First-principles data

| Formula | Space group | Case | Method | Remark | Result | measured |
|---|---|---|---|---|---|---|
| LaYFe2CGe2 | Cm | (010) surface, 10.0 Å film | DFT-PBEsol | - | mean distance to the nearest neighbour 2.156 Å; distance between the film's outermost nuclei 8.174 Å; shortest distance between two atoms 1.743 Å | - |
| HfZrGe2 | R-3m | neutral missing zirconium atom (VZr), 28-atom supercell, elemental reference states | r2SCAN+SOC | doubtful: it includes the strain energy of another functional's geometry | defect formation energy 4.75 eV | - |
| LaPd3S4 | Pm-3n | neutral S-on-Pd antisite, 32-atom cell, from the pure elements | SG4 | - | defect formation energy 1.49 eV | - |
| Ta6WMo(100) surface | I4/mmm | d_slab = 6.9 Å | DFT-r2SCAN | - | mean distance to the nearest neighbour 2.750 Å; distance between the film's outermost nuclei 4.521 Å; shortest distance between two atoms 2.727 Å | - |
| RhNi4Cu4 | I4/mmm | (110) surface, 10.7 Å film | r2SCAN+rVV10 | - | net moment 0.37 μB/atom | - |
| Mg4Ag2Cu | R-3m | neutral missing silver atom (VAg), 28-atom supercell, elemental reference states | DFT-r2SCAN | - | defect formation energy 0.85 eV | - |
| InAl2As3 | Pmn21 | (100) surface, 12.3 Å film | DFT-PBEsol | - | calculated smallest direct gap 1.258 eV | - |
| BaHBr2 | P2/m | neutral H vacancy, 32-atom cell, from the pure elements | PBEsol+D3(BJ) | doubtful: it includes the strain energy of another functional's geometry | defect formation energy 2.04 eV | - |
| Ir7Al | Fm-3m | neutral missing iridium atom (VIr) (next to 12 Ir), 32 atoms per supercell | DFT-PBEsol | - | density of states within about 0.4 eV of the Fermi level 0.773 states/eV per atom | - |
| Mg4Au3Cu | R-3m | platinum replacing gold (PtAu) (14-fold site), site fraction 1/12 | DFT-r2SCAN | - | density of states within about 0.4 eV of the Fermi level 0.265 states/eV per atom | - |
| LaLuO3 | P3m1 | - | HSE06@PBE | - | calculated band gap 5.97 eV | LaLuO3 (Pnma): optical gap = 5.6 eV (at an unstated temperature, on a single crystal) |
| ScHfZr2N | P2/m | tin replacing zirconium (SnZr), site fraction 1/12 | r2SCAN+SOC | doubtful: it includes the strain energy of another functional's geometry | substitution energy 1.10 eV | - |
| La3RhIn4 | Im-3m | - | DFT-r2SCAN | - | density of states within about 0.4 eV of the Fermi level 1.032 states/eV per atom | - |
| NbMoO4(100) surface | I-4m2 | d_slab = 6.0 Å | DFT-r2SCAN | - | mean distance to the nearest neighbour 1.930 Å; distance between the film's outermost nuclei 4.807 Å; shortest distance between two atoms 1.838 Å | - |
| Al3As2Sb | P6_3mc | - | DFT-PBEsol | - | elastic constant C13 32.36 GPa; elastic constant C33 134.1 GPa; elastic constant C44 27.23 GPa; Poisson's ratio (Hill average) 0.275; Vickers hardness (empirical estimate) 5.126 GPa; longitudinal speed of sound in a polycrystal 5.280 km/s | - |
| La2Rh2Au | Cmmm | (110) surface, 7.6 Å film | r2SCAN+SOC | doubtful: it includes the strain energy of another functional's geometry | surface energy 1.18 J/m2 | - |
| Ba2CaAl2As4 | P-1 | Sn substituting for Al, 1 in 8 | DFT-r2SCAN | - | calculated widest gap near the Fermi level 0.339 eV; calculated gap between filled and empty levels 0.000 eV | - |
| Sc3Ni3LiZn2Al3 | Imm2 | - | PET-OMat-S (machine-learned potential) | - | bulk modulus 101 GPa | - |
| BeCu2I4(101) surface | I-42m | d_slab = 15.8 Å | HISS+SOC | - | calculated band gap 4.14 eV | - |
| Ga4NP2As | P3m1 | neutral interstitial gallium (Ga_i), 32-atom supercell, elemental reference states | vdW-DF3-opt2 | doubtful: it includes the strain energy of another functional's geometry | defect formation energy 1.17 eV | - |
| Cu8Ge(110) surface | I4/mmm | d_slab = 10.7 Å | DFT-HSE06 | doubtful: it includes the strain energy of another functional's geometry | surface energy 1.50 J/m2 | - |
| B2 TiRu | Pm-3m | - | DFT (LDA) | - | density of states within about 0.4 eV of the Fermi level 0.306 states/eV per atom | - |
| NbMo2Se6 | - | neutral Se vacancy (next to 1 Mo and 2 Nb) in a sheet, 27-atom cell, from the pure elements | DFT-r2SCAN | - | defect formation energy 2.86 eV | - |
| KRhTe2 | P-3m1 | - | DFT-PBEsol | without LO-TO splitting | top optical phonon 205 cm-1 | - |